First-principles data

## ordered Ga0.5Al0.5P (space group P-4m2), ε_biax = +3.6% in the (110) plane
PET-OMAD-S (machine-learned potential) results
cell volume per atom: 21.0 Å³/atom

## TiRhCoAl (space group P4mm)
MACE-MPA-0 (machine-learned potential) results
cell volume per atom: 13.4 Å³/atom

## α-cristobalite silicon(IV) oxide
LDA results
cell volume per atom: 13.8 Å³/atom
experiment: volume 14.27 Å³/atom (296 K, diffraction)

## rock-salt ScS (space group Fm-3m)
r²SCAN results
cell volume per atom: 17.7 Å³/atom
experiment: volume 17.23 Å³/atom (diffraction)

## AlBAs2 (space group R3m), at 20 GPa
PET-OMat-S (machine-learned potential) results
cell volume per atom: 15.7 Å³/atom

## ordered Si0.5Ge0.5 (space group Pmma), ε_biax = -1.5% in the (001) plane
GFN1-xTB (tight binding) results
cell volume per atom: 22.8 Å³/atom

## strontium acetylide-I
r²SCAN results
cell volume per atom: 19.1 Å³/atom
experiment: volume 19.09 Å³/atom (diffraction)

## Sr2CaNSb (space group P4/mmm)
PET-OMAD-S (machine-learned potential) results
cell volume per atom: 25.4 Å³/atom